Computed values

Calculations on rhombohedral Ni₂Cu₂Zn [R3̄m] with PET-OMat-S (machine-learned potential) yield an atomic volume of 11.7 A^3/atom.

With HSE06 hybrid DFT, we obtain for rhombohedral RuCu₃Al₃ [R3m] (+2% uniaxial deformation along [112̄0]) an atomic volume of 13.8 A^3/atom.

With MACE-MPA-0 (machine-learned potential), we obtain for cubic Ag₃PO₄ (silver phosphate) [P4̄3n] (+1.6% uniaxial deformation along [001]) an atomic volume of 14.4 A^3/atom. Experimentally, unstrained Ag3PO4 (P-43n) has a volume of 13.68 Å³/atom (diffraction).

Calculations on trigonal Mn₃Pb₃Se₅Te [P3m1] with SevenNet-l3i5 (machine-learned potential) yield an atomic volume of 25.9 A^3/atom.

Calculations on rhombohedral Hf₄Mo₃ [R3̄m] with SCAN+rVV10 yield an atomic volume of 18.2 A^3/atom.

Calculations on tetragonal Hf₂FePtSb₂ [I4̄2d] (+2.4% biaxial strain parallel to (001)) with r2SCAN meta-GGA yield an atomic volume of 20.5 A^3/atom.

Calculations on MnFeCo3Ni3 [P4mm] with MEAM (force field) yield an atomic volume of 11.2 A^3/atom.

With DFT (PBEsol), we obtain for tetragonal IrCuZnGa [I4̄m2] (+2.4% biaxial strain parallel to (001)) an atomic volume of 13.4 A^3/atom.

With HSE06 hybrid DFT, we obtain for monoclinic B₆As₅Sb [Pm] (-2% biaxial strain parallel to (100)) an atomic volume of 13.8 A^3/atom.

With DFT (PBEsol), we obtain for corundum-type In2O3 [R-3c] an atomic volume of 12.8 A^3/atom. As measured, it has a volume of 12.61 Å³/atom (diffraction).

Calculations on BaFePtP2 [F222] with HSE06 hybrid DFT yield an atomic volume of 20.3 A^3/atom.

With DFT-LDA, we obtain for SrCrS2 [P4/nmm] an atomic volume of 20.4 A^3/atom.

With r2SCAN+rVV10, we obtain for cubic TiFe₄In [F4̄3m] (remark: doubtful) an atomic volume of 13.6 A^3/atom.

With OFR2, we obtain for C11b molybdenum digermanide an atomic volume of 14.9 A^3/atom. When MoGe2 (Pnma) is measured, the volume is 15.65 Å³/atom (diffraction).

With PET-OMat-S (machine-learned potential), we obtain for rhombohedral KAgCl₃ [R3̄c] (-0.8% biaxial strain parallel to (0001)) an atomic volume of 26.3 A^3/atom.

Calculations on tetragonal ordered Si₀.₅Ge₀.₅ [P4̄m2] with DFT (PBEsol) yield an atomic volume of 21.4 A^3/atom.

Calculations on monoclinic Tl₂Cu₂ZrSe₄ [C2/m] (+1% biaxial strain parallel to (001)) with DFT (PBEsol) yield an atomic volume of 22.7 A^3/atom.

Calculations on tetragonal Ta₃Ir₂ [P4/mmm] with BLYP yield an atomic volume of 17.4 A^3/atom.

With r2SCAN meta-GGA, we obtain for tetragonal SrLa₂Nb₂O₉ [I4/mmm] an atomic volume of 14.0 A^3/atom.

Calculations on monoclinic Cu₂ZnGeSTe₃ [Cm] (+1.2% biaxial strain parallel to (001)) with DFT (PBEsol) yield an atomic volume of 24.5 A^3/atom.

With r2SCAN meta-GGA, we obtain for Co2Ag2Ni [I4mm] (remark: doubtful: it relaxed to a cell whose proportions differ from the given one's by over 8%) an atomic volume of 13.5 A^3/atom.

With CHGNet 0.3.0+D3(BJ) (machine-learned potential), we obtain for orthorhombic PH₃ (phosphine) [Ama2] an atomic volume of 11.2 A^3/atom.

Calculations on trigonal NiPdAu₇ [P3̄1m] with EAM (force field) yield an atomic volume of 16.1 A^3/atom.

Calculations on VPd4Au3 [Fmmm] (-3% biaxial strain in the (001) plane) with PET-OMat-S (machine-learned potential) yield an atomic volume of 15.7 A^3/atom.